Calculations on CdHgZn2S4 [R3m] with LDA yield a volume of 21.5 Å³/atom. Calculations on AgAuCl4 [C2/c] with SOGGA11-X yield a calculated band gap of 3.79 eV. Calculations on ScZr2N3 [C2/m] with r2SCAN+SOC yield a density of states within about 0.4 eV of the Fermi level of 0.271 states/eV per atom. With HSE06, we obtain for Pb3Hg2S3Te2 [R3m] a formation energy of -0.29 eV/atom. With r2SCAN, we obtain for SnGeSi4 [I-4m2] (+2.4% [110]/[001] shear strain) an energy relative to the unstrained cell of 2.731 meV/atom and a shear stress of 1.610 GPa. With r2SCAN, we obtain for MgAuZn2Se4 [I-42m] (+1.2% biaxial strain parallel to (001)) a lowest optical phonon at the zone centre (negative if imaginary) of 35.40 cm⁻¹. With PBEsol, we obtain for Sc2RuIr [P4/mmm] a bulk modulus of 171 GPa. With MACE-MPA-0 (machine-learned potential), we obtain for Sn2SiGeSe6 [R3] a bulk modulus of 47 GPa. With r2SCAN+SOC, we obtain for CdGe2 [R-3m] a density of states within about 0.4 eV of the Fermi level of 0.292 states/eV per atom. With r2SCAN, we obtain for Hg2Cu3S3Te2 [R3m] a volume of 23.0 Å³/atom. Calculations on MgZn4S4Te [R3m] with r2SCAN yield a lowest optical phonon at the zone centre (negative if imaginary) of 39.11 cm⁻¹. Calculations on Y2AlInBr8 [P-1] (fixed Y2AlInI8 cell) with HSE06 yield a calculated smallest direct gap of 3.086 eV. With MS1, we obtain for Ca2IrH5 [I4mm] a volume of 12.0 Å³/atom. Calculations on Lu2AsPO8 [I-4m2] with HLE16 yield an electron effective mass of 0.85 m_e. Calculations on Ta2O5 [Cmmm] (under 3 GPa pressure) with LDA yield a volume of 13.4 Å³/atom. In the lab, Ta2O5 (Pmmm) at ambient pressure shows a volume of 12.73 Å³/atom (diffraction). Calculations on LaBiFeAlO6 [R3] with PBEsol+SOC (remark: not the ground state) yield a largest spin moment on one atom of 3.956 μB and a largest orbital moment on one atom, in size of 0.019 μB.